DFT results

Nb4Ru5Ni (space group C2/m) by SG4 -> density of states within about 0.2 eV of the Fermi level 0.687 states/eV per atom
AlPdMg₂(0001) slab (space group P6₃/mmc), 4.3 Å film by rev-vdW-DF2 (remark: doubtful) -> work function 2.75 eV
AlTaZrC (space group Imm2) by r2SCAN meta-GGA -> calculated band gap 0.00 eV
Al₃CrZn₂O₈ (space group R-3m), neutral O interstitial, 28-atom cell by HSE06 hybrid DFT -> calculated widest gap near the Fermi level 4.963 eV, calculated gap between filled and empty levels 4.963 eV, net spin moment of the cell 6 μB, largest spin moment on one atom 2.558 μB
W2Mo8Cr (space group C2/m), (100) surface, 22.9 Å film by HSE06 hybrid DFT -> work function 4.24 eV
Cu₂La₂O₅(100) slab (space group C2/m), 18.3 Å film by r2SCAN meta-GGA -> surface energy 0.61 J/m²
SrS2O6, Cl substituting for S in a sheet, 12.5% Cl by r2SCAN meta-GGA -> net spin moment of the cell 1 μB, largest spin moment on one atom 0.137 μB
CuAgSr(100) slab (space group I-4m2), 4.3 Å film by PET-MAD-S 1.6 (machine-learned potential) -> surface energy 0.82 J/m²
BiIn₇Au₄ (space group P-43m), neutral Au interstitial, 24-atom cell by WC -> density of states within about 0.4 eV of the Fermi level 0.357 states/eV per atom
ordered Sc₇Hf₀.₅Ti₀.₅ (space group Amm2), neutral Ti interstitial, 32-atom cell by r2SCAN meta-GGA -> largest shift of a host atom 0.577 Å
ordered In₀.₂Ga₀.₂Al₀.₆Sb (space group P1) by DD-RSH-CAM -> calculated widest gap near the Fermi level 1.159 eV, calculated gap between filled and empty levels 1.159 eV
YScAgCu (space group P4mm), (110) surface, 9.5 Å film by HSE06 hybrid DFT (remark: doubtful: it includes the strain energy of another functional's geometry) -> surface energy 1.13 J/m²
Al₅Pd (space group I4/mcm), neutral interstitial N, 48-atom cell by DFT (PBEsol) -> density of states within about 0.4 eV of the Fermi level 0.272 states/eV per atom
Sn₂Au₃Ge₂(110) slab (space group C2/m), 11.3 Å film by AM05 -> work function 4.26 eV
chalcopyrite MgSiAs2 (space group I-42d), Ir substituting for Mg, 1 in 10 by HSE06 hybrid DFT -> calculated widest gap near the Fermi level 0.972 eV, calculated gap between filled and empty levels 0.000 eV [measured: undoped MgSiAs2 (I-42d): band gap 1.83 eV]
Pt₂Te (space group C2/m), Pb replacing Pt (8-fold site), 1 in 24 by DFT (PBEsol) -> density of states within about 0.4 eV of the Fermi level 0.463 states/eV per atom
Rh₃Mg₂Ge₂ (space group R-3m) by PBEsol+DMFT -> largest lasting moment of a d shell in the paramagnet 0.052 μB, largest instantaneous moment of a d shell 1.146 μB
W₃Ti (space group Fm-3m) by DFT (PBEsol) -> volume 15.5 Å³ per atom
SrZn5 (space group P6/mmm), K substituting for Sr, 1 in 6 by PET-OMat-S (machine-learned potential) -> substitution energy 1.39 eV
Cd8Se5Te3 (space group P3m1), neutral Te vacancy (site 1 of 3), 48-atom cell, from the pure elements by MACE-MPA-0+D3(BJ) (machine-learned potential) -> formation energy 2.16 eV
Sc₂S₃ (space group P-3m1), isolated sheet, 3 layers by DFT (PBEsol) -> calculated smallest direct gap 2.211 eV [measured: bulk Sc2S3 (Fddd): band gap 2.53 eV (powder, diffuse reflection spectroscopy)]
Ta3Nb4C2N5 (space group P3m1) by DFT (PBEsol) -> density of states within about 0.4 eV of the Fermi level 0.366 states/eV per atom
AlRu₂La₂ (space group C2/c) by HSE06 hybrid DFT -> density of states within about 0.4 eV of the Fermi level 0.377 states/eV per atom
SnSb₂Te₄ (space group R-3m), Mo replacing Sn, 1 in 4 by r2SCAN meta-GGA (remark: doubtful: the moment doesn't fit the electron count, so bands are partly filled on this k-mesh) -> net spin moment of the cell 3.481 μB, largest spin moment on one atom 2.449 μB
ordered AgCl₀.₅Br₀.₅ (space group I-42d) by r2SCAN meta-GGA -> calculated smallest direct gap 1.540 eV
Pt₇Sc (space group Fm-3m) by DFT-LDA -> density of states within about 0.4 eV of the Fermi level 0.962 states/eV per atom
FeCoNi2Pt4 (space group I4/mmm) by rVV10 (remark: doubtful: it includes the strain energy of another functional's geometry) -> energy of mixing from FeCoPt6 and FeCoNi6 in the Fm-3m structure -41.84 meV/atom
Ni₂Co₅Mn₃ (space group P4mm) by MEAM (force field) (remark: not the ground state) -> bulk modulus 179 GPa
InZnAg₂ (space group I4/mmm) by DFT-LDA -> calculated band gap 0.00 eV
InSb₂Te₄, neutral Te on the In site in a sheet, 28-atom cell by r2SCAN meta-GGA -> density of states within about 0.4 eV of the Fermi level 0.349 states/eV per atom
V₇Ti₆ (space group R-3m), neutral vacancy on the Ti sublattice (15-fold site), 52-atom cell, V-rich by PET-MAD-S 1.6 (machine-learned potential) -> formation energy 3.12 eV
Al₄NiCoIr₂ (space group P4/mmm), Au replacing Ni, 1 in 4 by DFT (PBEsol) -> substitution energy 0.91 eV